Al1 Ca1 Nb1 O6 Sr1 in R3 was studied in HSE06 hybrid DFT, where its computed smallest valence-to-conduction band separation at the same k-point equals 4.85 eV. Mn2Co12P7 in P21/m was studied in r2SCAN meta-GGA, where its shear modulus G equals 103 GPa and its E equals 267 GPa. B2 O3 in P21/m was studied in r2SCAN meta-GGA, where its volume equals 7.1 Å³/atom. Measurements on B2 O3 (P3121) find a volume of 9.05 Å³/atom (diffraction). La1 O5 Ru1 Si1 in P-1 was studied in r2SCAN meta-GGA, where its volume equals 12.2 Å³/atom. Cu3Si3B2 in R-3 was studied in r2SCAN meta-GGA, where its ΔEf equals 0.16 eV atom⁻¹. SrSc4Pd5 in P4/mmm was studied in r2SCAN+DMFT at 600 K with a fixed double counting, paramagnetic, where its energy gap from paramagnetic DMFT equals 0.0 eV, its mass enhancement m*/m from DFT+DMFT equals 1.00, its largest DMFT instantaneous local moment m_inst along the spin quantisation axis equals 0.71 μB and its maximum single-axis long-lived local moment of the paramagnetic phase from DMFT equals 0.00 μB. Within r2SCAN meta-GGA, Ge1 Pd1 V1 in Pnma is found to have a ΔEf of -0.42 eV atom⁻¹. Ac1 S3 Sb1 in Pna21 was studied in r2SCAN+rVV10, where its ΔEf equals -1.46 eV atom⁻¹. O5 Si2 Ti1 in P1 was studied in r2SCAN+U, where its density equals 2.76 g/cm3 and its E_compound − E_competing phases equals 65 meV per atom. Al1 B3 Mo2 O9 in C2/c was studied in r2SCAN+U, where its computed smallest valence-to-conduction band separation at the same k-point equals 4.00 eV. Bi1 O4 P1 in C2/c was studied in r2SCAN meta-GGA, where its density equals 8.30 g/cm3, its E_compound − E_competing phases equals 482 meV per atom and its cohesive energy equals 4.44 eV atom⁻¹. When Bi1 O4 P1 (P21/m) is measured, the density is 6.323 g/cm³. Within r2SCAN meta-GGA, F1 La1 in P-3m1 (without spin polarization) is found to have a volume of 25.3 Å³/atom. Within r2SCAN meta-GGA, N7 Nb1 Si4 in F-43m is found to have a total magnetic moment per atom of 0.00 Bohr magnetons per atom. Ag1 Cr1 Cu1 Fe1 O4 in R3m was studied in r2SCAN+U (remark: the magnetic order is undecided), where its total magnetic moment per atom equals 0.25 Bohr magnetons per atom. Within r2SCAN meta-GGA, CePtAl in Imm2 is found to have a density of 9.50 g/cm3, an E_compound − E_competing phases of 106 meV per atom, a cohesive energy of 5.42 eV atom⁻¹ and a DOS at EF of 1.38 per eV per atom. Within r2SCAN meta-GGA, the (111) facet of O3 Te1 in Fddd is found to have an ionization potential (IP) of 9.17 eV. anti-Ruddlesden-Popper Ba4Sb2O was studied in r2SCAN meta-GGA, where its volume equals 36.5 Å³/atom. In the lab, it shows a volume of 33.55 Å³/atom (diffraction). Within r2SCAN meta-GGA, B2 W1 Zr2 in P4/mbm is found to have a computed band gap Eg of 0.00 eV. Mn4Fe3S7 in Pmmn was studied in DFT (PBEsol), where its incompressibility equals 22 GPa. O6 V5 in C2/m was studied in r2SCAN meta-GGA, where its volume equals 10.0 Å³/atom. Within r2SCAN meta-GGA, O18 Ru3 Sr6 Ta1 Ti1 in R3 is found to have a ΔEf of -2.58 eV atom⁻¹. B4 Fe2 Mo1 in Immm was studied in r2SCAN meta-GGA, where its shear modulus G equals 193 GPa and its E equals 465 GPa. Experimentally, it has a Young's modulus of 404 GPa (nanoindentation). Within r2SCAN meta-GGA, TiMo6Mn in R-3m is found to have a density of 9.24 g/cm3, an E_compound − E_competing phases of 73 meV per atom, a cohesive energy of 5.23 eV atom⁻¹ and a DOS at EF of 0.71 per eV per atom. Within r2SCAN meta-GGA, As1 Ni3 Ti2 Zr1 in Cmmm is found to have a density of 7.12 g/cm3, an E_compound − E_competing phases of 202 meV per atom, a cohesive energy of 5.09 eV atom⁻¹ and a DOS at EF of 0.78 per eV per atom.